With PBEsol, we obtain for a freestanding sheet of MoSSe<sub>3</sub>Te<sub>2</sub>W<sub>2</sub> (strained -1.5% along both in-plane axes) (remark: doubtful) an electron affinity of 3.5 eV.
Calculations on CSi2O6 (C222) with MACE-MPA-0 (machine-learned potential) yield a volume of 12 Å³/atom.
With PBE, we obtain for CoNiSi<sub>4</sub> (P4/mmm, No. 123) (+1% [001] uniaxial strain) a lattice constant a of 3.791 Å, a lattice constant c of 5.439 Å, a density of 4.886 g/cm³, a mean distance to the nearest neighbour of 2.323 Å, a shortest distance from Si to its first shell of neighbours of 2.318 Å and a longest distance from Si to its first shell of neighbours of 2.769 Å.
With PBEsol, we obtain for Cr<sub>2</sub>Tl (I4/mmm, No. 139) (+0.5% [001] uniaxial strain) a mean transverse strain of -0.182 %.
With SevenNet-l3i5 (machine-learned potential), we obtain for MgPb<sub>3</sub>S<sub>5</sub>Sn (I4mm, No. 107) (+3% isotropic strain within the (100) plane) an energy relative to the unstrained cell of 8.800 meV/atom and a mean in-plane stress, positive in tension of 1.626 GPa.
Calculations on HfNb<sub>2</sub>O<sub>6</sub> (C222, No. 21) with MACE-MPA-0 (machine-learned potential) yield a formation energy of -2.7 eV/atom.
Calculations on AlN (Fm-3m, No. 225) (+1% [111] uniaxial strain) with B3LYP yield a calculated smallest direct gap of 7.450 eV. In experiments on AlN (F-43m), the smallest direct gap is 5.93 eV (film, spectroscopic ellipsometry).
With PBE, we obtain for Ba2CuSe3 (P-6) a volume of 41 Å³/atom.
Calculations on cubic perovskite MgO<sub>3</sub>Ti with PBEsol (remark: without LO-TO splitting) yield a highest zone-center phonon of 642 cm-1. Experiment gives MgO3Ti (R-3) a highest zone-centre phonon of 714 cm⁻¹ (powder, 293 K, Raman spectroscopy).
Calculations on NaS<sub>2</sub>Sn (Imma, No. 74) with SevenNet-l3i5 (machine-learned potential) yield a formation energy of -0.7 eV/atom.
Calculations on ordered Sn<sub>0.75</sub>Ge<sub>0.25</sub>Se (P4/mmm, No. 123) with SCAN (remark: doubtful: it includes the strain energy of another functional's geometry) yield a formation energy of -0.3 eV/atom.
With PBEsol, we obtain for As<sub>4</sub>Cr<sub>3</sub>Ru (P2/m, No. 10) a lattice constant a of 5.484 Å, a lattice constant b of 3.659 Å, a lattice constant c of 6.172 Å, a density of 7.466 g/cm³, a mean distance to the nearest neighbour of 2.488 Å and a β of the conventional cell of 90.28 °.
With PET-OMat-S (machine-learned potential), we obtain for BiF<sub>6</sub>K (P4<sub>2</sub>/mcm, No. 132) a volume of 19 Å³/atom. In the lab, BiF6K (P-4c2) shows a volume of 17.33 Å³/atom (diffraction).
Calculations on body-centered cubic Co with PBE yield a density of states within about 0.2 eV of the Fermi level of 1.502 states/eV per atom, a mean Fermi velocity of 3.236 10⁵ m/s, a spin polarisation near the Fermi level of -80.42 % and a largest spin moment on one atom of 1.760 μB. In experiments on Co (Im-3m), the ordered moment is 1.7 μB (film, for Co).
With HSE06@PBE, we obtain for O<sub>3</sub>SrZr (Pnma, No. 62) a calculated smallest direct gap of 5.645 eV.
Calculations on ordered AlP<sub>0.25</sub>As<sub>0.75</sub> (Amm2, No. 38) (+2.25% isotropic strain within the (001) plane) with HSE06 yield a calculated band gap of 1.9 eV.
Calculations on ordered In<sub>0.5</sub>GaAl<sub>0.5</sub>O<sub>3</sub> (R3, No. 146) (-0.5% isotropic strain within the (0001) plane) with PBE yield a volume of 10 Å³/atom.
With SevenNet-l3i5+D3(BJ) (machine-learned potential), we obtain for vacancy-ordered double perovskite Cs<sub>2</sub>I<sub>6</sub>Pt (+1.2% isotropic strain within the (001) plane) an energy relative to the unstrained cell of 0.453 meV/atom and a mean in-plane stress, positive in tension of 0.145 GPa.
Calculations on ordered AlIn<sub>0.5</sub>Ga<sub>0.5</sub>O<sub>3</sub> (R3, No. 146) (+1.6% [11-20] uniaxial strain) with PBEsol yield an electron effective mass of 0.30 m_e.
With MACE-MPA-0 (machine-learned potential), we obtain for ordered Hg<sub>0.5</sub>Mg<sub>0.5</sub>Se<sub>0.5</sub>Te<sub>0.5</sub> (R3m, No. 160) a formation energy of -0.6 eV/atom.
With GW (G₀W₀@PBEsol), we obtain for ordered Ga<sub>0.5</sub>Al<sub>0.5</sub>N (P3m1, No. 156) (+1% (0001) biaxial strain, out-of-plane dimension fixed) a calculated band gap of 4.2 eV.
With PET-OMAD-S (machine-learned potential), we obtain for Nb<sub>2</sub>W<sub>3</sub> (Fmmm, No. 69) a bulk modulus of 224 GPa.
With LAK, we obtain for TlVC2 (R3m) (remark: doubtful: it includes the strain energy of another functional's geometry) a formation energy of 1.0 eV/atom.
With r²SCAN+rVV10, we obtain for O<sub>6</sub>Pb<sub>3</sub>Se (Cmcm, No. 63) (under 3 GPa pressure) (remark: doubtful) a hole mass (harmonic mean over directions) of 2.405 m_e.
With PET-OMat-S (machine-learned potential), we obtain for anatase (O<sub>2</sub>Ti) (+2% isotropic strain within the (001) plane) an energy relative to the unstrained cell of 8.143 meV/atom and a mean in-plane stress, positive in tension of 5.390 GPa.
With PET-MAD-S 1.6 (machine-learned potential), we obtain for CNTa<sub>4</sub> (P312, No. 149) a lowest optical phonon at the zone centre (negative if imaginary) of 81.34 cm⁻¹.
Calculations on InLaPt (P-62m, No. 189) with PBEsol yield a volume of 23 Å³/atom.
With r²SCAN, we obtain for CuAu-ordered In<sub>0.5</sub>Ga<sub>0.5</sub>Sb (-1.6% [100] uniaxial strain) (remark: doubtful: the gap is so narrow that the bands may be crossed or inverted) a calculated smallest direct gap of 0.029 eV. In experiments on unstrained In0.5Ga0.5Sb (alloy, F-43m), the band gap is 0.34 eV.
With PBEsol, we obtain for Co<sub>3</sub>Mn (Pm-3m, No. 221) a volume of 10 Å³/atom.
Calculations on Ag2Nb4O11 (C2/m) with PBEsol yield a calculated smallest direct gap of 1.623 eV. Measurements on Ag2Nb4O11 (R3c) find a smallest direct gap of 3.3 eV (powder, UV-visible diffuse reflectance).
Calculations on Cu<sub>2</sub>Se (Pn-3m, No. 224) with r²SCAN yield an electron effective mass of 0.36 m_e.
Calculations on O<sub>2</sub>Ru (Pa-3, No. 205) with LDA yield a Poisson's ratio (Hill average) of 0.285, a longitudinal speed of sound in a polycrystal of 8.444 km/s, a transverse speed of sound in a polycrystal of 4.628 km/s and an elastic Debye temperature of 734.0 K. Experimentally, O2Ru (P42/mnm) has a Debye temperature of 569 K (single crystal, calorimetric, T^3 term of specific heat).